Simulation summary

## PbGeSi6 (R3m)
PET-MAD-S 1.6 (machine-learned potential) results
remark: without LO-TO splitting
highest phonon wavenumber at q = 0 (without LO–TO splitting): 477 cm⁻¹

## TiIrRhIn (No. 119), (001) plane strained biaxially by +1%
PET-OMAD-S (machine-learned potential) results
remark: without LO-TO splitting
highest phonon wavenumber at q = 0 (without LO–TO splitting): 228 cm⁻¹

## FeAuF6 (No. 148), (10-10) plane strained biaxially by +0.8%
DFT (PBEsol) results
remark: without LO-TO splitting
highest phonon wavenumber at q = 0 (without LO–TO splitting): 503 cm⁻¹

## YAlSi2O7 (No. 5)
DFT (PBEsol) results
remark: without LO-TO splitting
highest phonon wavenumber at q = 0 (without LO–TO splitting): 971 cm⁻¹

## TiMoS2Te2 (No. 156)
r2SCAN+D3(BJ) results
remark: without LO-TO splitting
highest phonon wavenumber at q = 0 (without LO–TO splitting): 402 cm⁻¹

## Sr2TaNbF14 (No. 6), (001) plane strained biaxially by +1.5%
DFT (r2SCAN) results
remark: without LO-TO splitting
highest phonon wavenumber at q = 0 (without LO–TO splitting): 654 cm⁻¹

## Cu3Sn2S2 (No. 166)
DFT (PBEsol) results
remark: without LO-TO splitting
highest phonon wavenumber at q = 0 (without LO–TO splitting): 307 cm⁻¹

## YScZn2 (No. 123)
hybrid DFT (HSE06) results
remark: without LO-TO splitting
highest phonon wavenumber at q = 0 (without LO–TO splitting): 193 cm⁻¹

## PtNiSi (P3m1)
MACE-MPA-0 (machine-learned potential) results
remark: without LO-TO splitting
highest phonon wavenumber at q = 0 (without LO–TO splitting): 350 cm⁻¹

## strontium phosphide (No. 164)
DFT (PBEsol) results
remark: without LO-TO splitting
highest phonon wavenumber at q = 0 (without LO–TO splitting): 226 cm⁻¹

## CsNa2Bi (Fm-3m)
DFT (PBEsol) results
remark: without LO-TO splitting
highest phonon wavenumber at q = 0 (without LO–TO splitting): 117 cm⁻¹

## K2LiOCl (No. 123)
DFT (PBEsol) results
remark: without LO-TO splitting
highest phonon wavenumber at q = 0 (without LO–TO splitting): 693 cm⁻¹

## PdPt2Bi2 (R-3m), +2% biaxial strain in the (0001) plane, other dimensions held
DFT (r2SCAN) results
remark: without LO-TO splitting
highest phonon wavenumber at q = 0 (without LO–TO splitting): 148 cm⁻¹

## hawleyite (cadmium sulfide)
DFT (PBEsol) results
remark: without LO-TO splitting
highest phonon wavenumber at q = 0 (without LO–TO splitting): 235 cm⁻¹
measured: CdS (F-43m): highest zone-centre phonon = 246 cm⁻¹ (film, 4.1 nm, 100 K, in situ resonant Raman)

## Cd6MgSe3Te4 (No. 160)
DFT (r2SCAN) results
remark: without LO-TO splitting
highest phonon wavenumber at q = 0 (without LO–TO splitting): 304 cm⁻¹

## NaYIn2Br6 (R3)
DFT (PBEsol) results
remark: without LO-TO splitting
highest phonon wavenumber at q = 0 (without LO–TO splitting): 186 cm⁻¹